Computed values

We ran SevenNet-0 (machine-learned potential) on FeCoPt2 (Pmmm) (remark: without LO-TO splitting) and found that its highest phonon wavenumber at q = 0 (without LO–TO splitting) is 174 1/cm.
When Al2 N1 P1 (P-6m2, hexagonal) is calculated with PBE+D3(BJ) (remark: without LO-TO splitting), the highest phonon wavenumber at q = 0 (without LO–TO splitting) is 742 1/cm.
When As1 Ce1 Cr1 S1 (P4/nmm, tetragonal) is calculated with PET-OMat-S (machine-learned potential) (remark: without LO-TO splitting), the highest phonon wavenumber at q = 0 (without LO–TO splitting) is 312 1/cm.
When TiSnS4 (P-3m1) (+1.6% biaxial strain in the (0001) plane) is calculated with LDA (remark: without LO-TO splitting), the highest phonon wavenumber at q = 0 (without LO–TO splitting) is 365 1/cm.
When zincblende indium phosphide (F-43m, cubic) (under biaxial strain of -0.5% in the (001) plane) is calculated with Vashishta (force field) (remark: without LO-TO splitting), the highest phonon wavenumber at q = 0 (without LO–TO splitting) is 324 1/cm. Experiment gives InP (F-43m) a highest zone-centre phonon of 304 cm⁻¹ (at room temperature, by Raman scattering, on a single crystal).
When Ag1 O2 Sc1 (I4₁/amd, tetragonal) is calculated with MACE-MPA-0+D3(BJ) (machine-learned potential) (remark: without LO-TO splitting), the highest phonon wavenumber at q = 0 (without LO–TO splitting) is 448 1/cm.
We ran PBE+D3(BJ) on rocksalt silicon carbide (Fm-3m, cubic) (remark: without LO-TO splitting) and found that its highest phonon wavenumber at q = 0 (without LO–TO splitting) is 432 1/cm. When SiC (3-layer polytype, F-43m) is measured, the highest zone-centre phonon is 795 cm⁻¹ (Raman).
We ran PET-OMat-S (machine-learned potential) on Ag1 Au2 In1 Sn4 (P2/m, monoclinic) (remark: without LO-TO splitting) and found that its highest phonon wavenumber at q = 0 (without LO–TO splitting) is 159 1/cm.